Simulation summary

## Mo₂Ga₅ (space group P4/mbm, no. 127), (100)-oriented surface, 9.1 Å film
LDA results
remark: doubtful: it includes the strain energy of another functional's geometry
surface formation energy: 1.76 J/m²

## InGaAl2N4 (space group I-4), (100) surface, 9.0 Å film
LDA results
E_vac − E_CBM: 4.58 eV

## α-germanium monosulfide, nanosheet, 2 layers
rev-vdW-DF2 results
E_vac − E_CBM: 3.68 eV
lab value: GeS (Pnma): electron affinity = 4.11 eV (photoemission ionisation energy minus band gap)

## cotunnite-type calcium fluoride, (010)-oriented surface, 3.6 Å film
PBE results
ionization potential: 9.14 eV
lab value: CaF2 (Fm-3m): ionisation energy = 11.96 eV (printed as work function, Fermi energy plus half the gap)